{"compound": "Tl2Hg3Se4", "space_group": "P2/c", "method": "r2SCAN+rVV10", "atomic volume [Å3/atom]": 28.6, "measured": "Tl2Hg3Se4 (C2/c): volume = 27.26 Å³/atom (293 K, diffraction)"}
{"compound": "AlWO4", "space_group": "P-1", "method": "HSE06", "atomic volume [Å3/atom]": 9.8, "measured": "AlWO4 (C2/m): volume = 9.78 Å³/atom (diffraction)"}
{"compound": "UAuSi", "space_group": "P-6m2", "method": "r²SCAN", "atomic volume [Å3/atom]": 21.3, "measured": "volume = 20.18 Å³/atom (diffraction)"}
{"compound": "CsNaFe2O4", "space_group": "Pc", "method": "r²SCAN", "atomic volume [Å3/atom]": 16.6}
{"compound": "KNaEuNbO5", "space_group": "P4/nmm", "method": "r²SCAN", "atomic volume [Å3/atom]": 14.7}
{"compound": "calcium ferrite", "space_group": "Fd-3m", "method": "r²SCAN", "atomic volume [Å3/atom]": 12.1}
{"compound": "Ir2RuSi", "space_group": "Pnma", "method": "r²SCAN", "atomic volume [Å3/atom]": 13.6}
{"compound": "scheelite-type CaZnF4", "method": "r2SCAN0", "atomic volume [Å3/atom]": 12.5, "measured": "volume = 13.00 Å³/atom (diffraction)"}
{"compound": "HfRh6B3", "space_group": "P63mc", "method": "r²SCAN", "atomic volume [Å3/atom]": 12.2}
{"compound": "NiMnS2", "space_group": "Pmc21", "method": "r²SCAN", "atomic volume [Å3/atom]": 18.9}
{"compound": "Sc2Ir5GeB2", "space_group": "P4/mbm", "method": "PBE", "atomic volume [Å3/atom]": 13.6}
{"compound": "Mg3N2", "space_group": "P-3m1", "method": "HSE06", "atomic volume [Å3/atom]": 11.4}
{"compound": "Mn2RhAu2", "space_group": "I4/mmm", "method": "r²SCAN", "atomic volume [Å3/atom]": 15.7}
{"compound": "m-lithium zirconate", "method": "r2SCAN+D4", "atomic volume [Å3/atom]": 10.0}
{"compound": "Li2BaSnS4", "space_group": "I-42m", "method": "vdW-DF-cx", "atomic volume [Å3/atom]": 23.3}
{"compound": "KNi3P2", "space_group": "P-3m1", "method": "r²SCAN", "atomic volume [Å3/atom]": 15.9}
{"compound": "GdGaF6", "space_group": "R-3", "method": "r2SCAN+rVV10", "atomic volume [Å3/atom]": 13.8}
{"compound": "Li2Pt", "space_group": "Fm-3m", "method": "PBE", "atomic volume [Å3/atom]": 17.5, "measured": "Li2Pt (P6/mmm): volume = 13.52 Å³/atom (diffraction)"}
{"compound": "ordered Hf0.5Zr0.5OS", "space_group": "P21", "method": "r2SCAN+rVV10", "atomic volume [Å3/atom]": 15.3}
{"compound": "TlBi2O4I", "space_group": "P4/mmm", "method": "r2SCAN+rVV10", "atomic volume [Å3/atom]": 18.3}
{"compound": "Cs4CrAgAs3", "space_group": "P21/m", "method": "r²SCAN", "atomic volume [Å3/atom]": 37.7}
{"compound": "TlLaTiO4", "space_group": "P4/nmm", "method": "HSE06", "atomic volume [Å3/atom]": 15.6}
{"compound": "TaSi2N4", "space_group": "P63/mmc", "method": "PBE", "atomic volume [Å3/atom]": 11.8}
{"compound": "RbAlF4", "space_group": "P4/mbm", "method": "r²SCAN", "atomic volume [Å3/atom]": 13.7, "measured": "volume = 13.75 Å³/atom (diffraction)"}